Computed values

Q: What does PET-OMat-S (machine-learned potential) give for CoRhNi2Cu2 (space group P3m1) (2 + 2 superlattice)?
A: The E_f is 0.08 eV/atom.

Q: What does DFT (PBEsol) give for Heusler TiCo2Sn (space group Fm-3m)?
A: The E_f is -0.43 eV/atom.
In experiments on it, the formation enthalpy is -154 kJ/mol (powder, 298 K, high-temperature direct synthesis calorimetry).

Task: estimate the DFT (PBEsol) result for TaNbS2F4 (space group P4/mmm) (1 + 1 superlattice).
Answer: E_f -2.05 eV/atom

Q: What does DFT (r2SCAN) give for Mg2CdP2 (space group P-4m2) (remark: doubtful: it includes the strain energy of another functional's geometry)?
A: The E_f is -0.47 eV/atom.

Task: estimate the DFT (PBE) result for SnPbZrRuO6 (space group No. 160) (1/1 superlattice).
Answer: E_f -1.71 eV/atom

Task: estimate the r²SCAN+D3(BJ) result for Pt2GeSi (space group Pmn21) (remark: doubtful: it includes the strain energy of another functional's geometry).
Answer: E_f -0.59 eV/atom

Task: estimate the DFT (PBEsol) result for PtNiZn2 (space group No. 47) (remark: doubtful: it includes the strain energy of another functional's geometry).
Answer: E_f -0.40 eV/atom

Task: estimate the DFT (PBE) result for Ga2AlInSb4 (space group No. 25) (2/2 superlattice).
Answer: E_f -0.13 eV/atom